Computed values

| Compound | Symmetry | Case | Theory | Remark | Result | experimental value |
|---|---|---|---|---|---|---|
| CdCl2-type Cl2Co | R-3m, no. 166 | -1.5% biaxial strain in the (0001) plane | rev-vdW-DF2 | - | highest spin moment of any atom 2.472 μB; strain energy per atom 3.034 meV/atom; average in-plane stress (tensile positive) -1.430 GPa | unstrained Cl2Co (rhombohedral, R-3m): ordered moment 3.1 μB (for Co, neutron diffraction) |
| BaMnSb2 | I4/mmm, no. 139 | - | DFT-PBE | - | highest spin moment of any atom 3.769 μB | ordered moment 3.95 μB (for Mn, at 4 K, by neutron diffraction, on a single crystal) |
| MnO20Ti9 | C2/m, no. 12 | - | PBE+U | - | highest spin moment of any atom 3.080 μB | - |
| NaPVO4 | C2/c | - | DFT-r2SCAN | - | highest spin moment of any atom 2.600 μB | - |
| CoLa4O7 | C2/m, no. 12 | - | PBE+U | - | highest spin moment of any atom 2.560 μB | - |
| Cr3Ga5Ta3 | P63/mmc, no. 194 | - | DFT-PBE | - | highest spin moment of any atom 2.020 μB | - |
| FeLiO4V | Cmcm, no. 63 | - | DFT-r2SCAN | - | highest spin moment of any atom 3.650 μB | - |
| LuO9V3 | P21/m, no. 11 | - | DFT-r2SCAN | - | highest spin moment of any atom 0.000 μB | - |
| K2O17Ti6V2 | C2/m, no. 12 | - | PBE+U | - | highest spin moment of any atom 1.020 μB | - |
| Gd2In | P63/mmc, no. 194 | - | DFT-PBE | - | highest spin moment of any atom 7.218 μB | - |
| Br6FeV | - | ultrathin sheet, -0.8% biaxial strain in its plane | DFT-PBEsol | not the ground state | highest spin moment of any atom 1.743 μB; average in-plane stress (tensile positive) 0.215 N/m | - |
| AgCoGe2O6 | C2/c, no. 15 | - | DFT-r2SCAN | - | highest spin moment of any atom 3.030 μB | - |
| CrO4V-III | - | -1.5% uniaxial strain along [001] | DFT-PBE | - | highest spin moment of any atom 2.297 μB; strain energy per atom 1.279 meV/atom; uniaxial stress (+ tensile, − compressive) -2.172 GPa | unstrained CrO4V (CrO4V type, Cmcm): ordered moment 2.1 μB (for Cr, neutron diffraction) |
| CrHO2 | I4/m, no. 87 | - | DFT (LDA) | - | highest spin moment of any atom 2.707 μB; ΔE (vs. Cmcm phase) 96.78 meV/atom | - |
| Mn6SnO8 | Immm | - | PBE+U | - | highest spin moment of any atom 4.530 μB | - |
| F4FeHg | I4/mcm, no. 140 | - | PBE+U | - | highest spin moment of any atom 3.790 μB | - |
| CrCu6F18Mn2 | P-3m1, no. 164 | - | DFT-r2SCAN | - | highest spin moment of any atom 4.480 μB | - |
| Co4Li3O8Sb | C2/m, no. 12 | - | DFT-r2SCAN | - | highest spin moment of any atom 2.650 μB | - |
| MoAl2 | Fm-3m | - | DFT (LDA) | doubtful | highest spin moment of any atom 0.007 μB | - |
| GeMnO4 | Cmmm, no. 65 | -1% biaxial strain in the (001) plane | PBEsol+U | - | highest spin moment of any atom 2.908 μB | - |
| Ag2FMnO2 | P-3m1, no. 164 | - | PBE+U | - | highest spin moment of any atom 4.110 μB | - |
| Al2Mn3O8V | C2/m, no. 12 | - | DFT-r2SCAN | - | highest spin moment of any atom 4.420 μB | - |
| F4KNaNi | Fmm2, no. 42 | -1% biaxial strain in the (001) plane | DFT-PBE | - | highest spin moment of any atom 1.578 μB; strain energy per atom 1.352 meV/atom; average in-plane stress (tensile positive) -1.152 GPa | - |
| Sc6Co16Si7 | Fm-3m | - | DFT-PBE | - | highest spin moment of any atom 0.450 μB | - |